{"compound": "La2 Na1 O4 Rb1", "space_group": "#187", "method": "DFT-HSE06", "theoretical band-gap energy [eV]": 5.08}
{"compound": "Hg1 S2 Zn1", "space_group": "#160", "method": "HSE06@PBE", "theoretical band-gap energy [eV]": 1.41}
{"compound": "Ca1 Pb1 Sr1", "space_group": "#62", "method": "r²SCANh", "theoretical band-gap energy [eV]": 0.93}
{"compound": "Nb3 S2", "space_group": "#139", "method": "DFT-HSE06", "theoretical band-gap energy [eV]": 0.00}
{"compound": "divanadium nitride", "space_group": "#141", "method": "DFT-PBEsol", "theoretical band-gap energy [eV]": 0.00}
{"compound": "Cu1 O8 S2 Zn1", "space_group": "#12", "system": "biaxially strained by +2.25% in the (001) plane", "method": "HISS", "theoretical band-gap energy [eV]": 4.30}
{"compound": "barium magnesium fluoride", "space_group": "#63", "system": "+1% axial strain in the [010] direction", "method": "TASK", "theoretical band-gap energy [eV]": 10.44, "observed": "unstrained BaMgF4 (Cmc21): optical gap = 9.5 eV (absorption onset from transmission and excitation spectra)"}
{"compound": "germanium monotelluride", "space_group": "#139", "method": "DFT-HSE06", "theoretical band-gap energy [eV]": 0.00, "observed": "GeTe (R3m): optical gap = 0.8 eV (crystalline, approximate absorption edge, probably Burstein-shifted above the true gap)"}
{"compound": "Al4 Co8 Nb3 Ti1", "space_group": "#221", "method": "DFT-r2SCAN", "theoretical band-gap energy [eV]": 0.00}
{"compound": "S1 Se1 Zn2", "space_group": "#156", "method": "DFT-PBEsol", "theoretical band-gap energy [eV]": 1.46}
{"compound": "C₂₀H₁₆Br₂", "space_group": "#2", "method": "vdW-DF3-opt2", "theoretical band-gap energy [eV]": 3.21}
{"compound": "Sc2FeZn4Ge2", "space_group": "I4/mmm", "system": "on the lattice of Sc2FeAl4Ge2", "method": "DFT-HSE06", "theoretical band-gap energy [eV]": 0.00}
{"compound": "Ge4 Hf1 Ti5", "space_group": "#83", "method": "SCAN", "theoretical band-gap energy [eV]": 0.00}
{"compound": "Au3 In3 S3 Se1 Te2", "space_group": "#8", "method": "DFT-HSE06", "theoretical band-gap energy [eV]": 0.00}
{"compound": "As5 P1", "system": "freestanding sheet, ε_biax = +3% in plane", "method": "DFT-r2SCAN", "remark": "doubtful: it relaxed to a cell whose proportions differ from the given one's by over 8%", "theoretical band-gap energy [eV]": 1.17}
{"compound": "Ga2Si2O7", "space_group": "C2/m", "method": "DFT-HSE06", "theoretical band-gap energy [eV]": 5.60}
{"compound": "C₂H₁₂B₂N₂", "space_group": "#14", "system": "under 2 GPa", "method": "ωB97X", "theoretical band-gap energy [eV]": 12.62}
{"compound": "Hf2 S3 Se1", "system": "freestanding sheet", "method": "GW (G0W0@PBEsol)", "theoretical band-gap energy [eV]": 2.19}
{"compound": "magnesium telluride", "space_group": "#87", "method": "DFT-PBEsol", "theoretical band-gap energy [eV]": 1.60, "observed": "MgTe (F-43m): band gap = 3.5 eV (quoted in the Experimental column of Table 1)"}
{"compound": "RhAl2Cu2", "space_group": "P4/m", "system": "-1.5% biaxial strain in the (001) plane, other dimensions held", "method": "LDA (VWN)", "theoretical band-gap energy [eV]": 0.00}
{"compound": "Ba2 Co1 O2 S2 Zn1", "space_group": "#156", "method": "v2-sregTM", "theoretical band-gap energy [eV]": 1.14}
{"compound": "CaMgS2", "space_group": "Pmmn", "method": "DFT (LDA)", "theoretical band-gap energy [eV]": 1.80}
{"compound": "Ag3 Ga1 Sr1", "space_group": "#107", "system": "fixed SrZn₃Ga cell", "method": "DFT-r2SCAN", "theoretical band-gap energy [eV]": 0.00}
{"compound": "Ir4 Ni1", "space_group": "#12", "system": "under 8 GPa", "method": "DFT (LDA)", "theoretical band-gap energy [eV]": 0.00}